Calculations on Na2AgI3 (P-3m1) (+1.6% biaxial strain in the (0001) plane) with GW (G0W0 from LDA) yield a computed band gap of 3.84 eV. With HSE06@PBE, we obtain for an isolated sheet of InS (+1.5% uniaxial strain along a shortest lattice vector) a computed band gap of 2.65 eV. With PBEsol+U, we obtain for TlBiO3 (Pbcm) (on the lattice of TlVO3) a computed band gap of 0.70 eV. With rSCAN, we obtain for rutile GeO2 (+2.25% biaxial strain in the (001) plane) a computed band gap of 1.60 eV. In the lab, unstrained GeO2 (rutile, P42/mnm) shows a band gap of 4.6 eV (single crystal, spectroscopic ellipsometry). Calculations on ZrPbSi2O8 (Pmmm) with hybrid DFT (HSE06) yield a computed band gap of 1.76 eV. With PBE0@PBE, we obtain for ordered Mg0.5Zn0.5O (P3m1) (-1% biaxial strain in the (0001) plane) a computed band gap of 4.08 eV. Measurements on Mg0.5Zn0.5O (alloy, P63mc) find a band gap of 4.5 eV (film). Calculations on Cs2NaAlCl6 (Fm-3m) (-1% biaxial strain in the (001) plane) with PBE0@PBE yield a computed band gap of 6.36 eV. Calculations on h-WO3 (P6/mmm) with DFT (r2SCAN) yield a computed band gap of 0.94 eV. In experiments on WO3 (hexagonal, P6/mmm), the optical gap is 3.17 eV (nanostructure, hydrothermal nanosheet film grown with 20% ethanol, UV-Vis Tauc plot). With DFT (LDA), we obtain for Ag8S (F-43m) a computed band gap of 0.00 eV. With hybrid DFT (HSE06), we obtain for ordered Hf0.5Zr0.5O2 (P4/nbm) (on the lattice of HfTiO4) a computed band gap of 5.36 eV. With GW (G0W0 from PBE), we obtain for marcasite-type RuP2 (+2% uniaxial strain along [100]) a computed band gap of 0.82 eV. Experiment gives unstrained RuP2 (Pnnm) an optical gap of 1.0 eV (298 K, approximate, sintered sample, diffuse reflectance). With GW (G0W0 from PBE), we obtain for Al3BN4 (P3m1) (at 2 GPa) a computed band gap of 6.08 eV. With DFT (r2SCAN), we obtain for Ga3Al3As5Sb (P3m1) (-2% biaxial strain in the (0001) plane) a computed band gap of 0.39 eV. Calculations on cubic spinel CuRh2O4 with revPBE yield a computed band gap of 0.00 eV. Calculations on Zr2AlN MAX phase (+1% biaxial strain in the (0001) plane) with DFT-PBEsol yield a computed band gap of 0.00 eV. With hybrid DFT (HSE06), we obtain for ordered GeS0.25Se0.75 (Pm) (at 4 GPa) a computed band gap of 0.84 eV. As measured, GeS0.25Se0.75 (alloy, Pnma) has a band gap of 1.27 eV (nanostructure, diffuse reflectance).